DFT results

Ba3Ti2SnO9 [Cmmm], -1% biaxial strain in the (001) plane
functional: rigid-ion Morse (force field)
strain-induced change in total energy: 2.093 meV atom⁻¹
⟨σ∥⟩ (tension positive): -2.586 GPa

ordered GaTe0.25Se0.5S0.25 [P3m1, no. 156]
functional: PBEsol+D3(BJ)
calculated Eg^dir: 0.498 eV

AlAs3Ga2 [Cm, no. 8]
functional: TPSS
remark: doubtful: it includes the strain energy of another functional's geometry
formation energy: -0.38 eV/atom

ε-OTi
functional: GGA-PBEsol
ΔE relative to C2/m: -60.27 meV atom⁻¹

C2TaTi [P4/mmm, no. 123]
functional: r²SCAN
DOS within ~0.2 eV of EF: 0.280 states/eV per atom
average vF: 7.212 10⁵ m/s

HfO6PbSrZr [I-4, no. 82], cell parameters taken from SrPbZrTiO6
functional: HSE
calculated bandgap: 4.59 eV

HgMgS3Zn [P3m1, no. 156]
functional: GGA-PBEsol
V/N: 22.3 A^3/atom

O5TaV [Pm, no. 6], under 5 GPa
functional: GGA-PBE
remark: doubtful
effective mass of electrons: 0.82 m_e

ordered Sn0.5Ge0.5 [Pmma, no. 51], uniaxial strain ε = -0.8% along [100]
functional: GGA-PBE
calculated bandgap: 0.00 eV

TiIr4Al [F-43m], on the lattice of TiCo4Al
functional: r2SCAN+rVV10
DOS within ~0.2 eV of EF: 0.533 states/eV per atom

ordered SnS1.25Se0.75 [Cm, no. 8], under biaxial strain of -1% in the (001) plane
functional: PBE0@PBE
calculated Eg^dir: 1.876 eV
experimental value: unstrained SnS1.25Se0.75 (alloy, P-3m1): optical gap 1.71 eV (300 K, piezoreflectance)

CuZr [Pm-3m]
functional: GGA-PBEsol
a-axis lattice constant: 3.222 Å
density ρ: 7.681 g/cm3
average nearest-neighbor distance: 2.791 Å
experimental value: a = 3.262 Å (CsCl type); CuZr (amorphous): density 7.3 g/cm³ (melt-spun metallic glass ribbon)

C3N4Nb2Ti5 [R3m, no. 160], under 4 GPa
functional: GGA-PBE
V/N: 10.0 A^3/atom

Co2Fe3Ni [Cmmm, no. 65], uniaxial strain ε = -3% along [100]
functional: GGA-PBEsol
longest Fe bond length in the first coordination shell: 3.159 Å
avg. transverse strain εT: 1.217 %

Co2NiPt [P3m1, no. 156]
functional: PET-OMat-S (machine-learned potential)
elastic stiffness coefficient c44: 67.64 GPa
Poisson's ratio from the Hill-averaged bulk and shear moduli: 0.309
vL (polycrystal): 5.131 km/s
S-wave velocity of the polycrystalline material: 2.698 km/s
Debye temperature from elastic constants: 388.7 K

Ga3Rb [I-4m2, no. 119], under biaxial strain of +1.2% in the (100) plane
functional: SevenNet-0+D3(BJ) (machine-learned potential)
V/N: 25.1 A^3/atom

YGaN2 [P4/mmm]
functional: r²SCAN
V/N: 12.6 A^3/atom

O6PbSrTi2 [P4mm, no. 99]
functional: GGA-PBEsol
remark: doubtful
hole effective mass mh* harmonically averaged over directions: 1.473 m_e

Bi3GeSbTe7 [P3m1, no. 156], uniaxial strain ε = +1.2% along [11-20]
functional: LDA
remark: doubtful: the gap is so narrow that the bands may be inverted
effective mass of electrons: 0.10 m_e

GeIrNiSi [Pm, no. 6]
functional: WC
DOS within ~0.2 eV of EF: 0.263 states/eV per atom

Al2BGa2P5 [R3m, no. 160], uniaxial strain ε = -1.5% along [11-20]
functional: GFN1-xTB (tight binding)
strain-induced change in total energy: 1.357 meV atom⁻¹
uniaxial stress (tension positive): -1.477 GPa

AuCoSn2 [P-3m1, no. 164]
functional: GGA-PBE
calculated bandgap: 0.00 eV

Cd2Hg2ZnS5 [Imm2]
functional: GGA-PBEsol
a-axis lattice constant: 4.055 Å
cell parameter along the b axis: 4.058 Å
lattice parameter c: 28.97 Å
density ρ: 5.934 g/cm3
average nearest-neighbor distance: 2.473 Å

zincblende Si0.5Ge0.5 [F-43m, no. 216]
functional: r²SCAN
calculated Eg^dir: 2.131 eV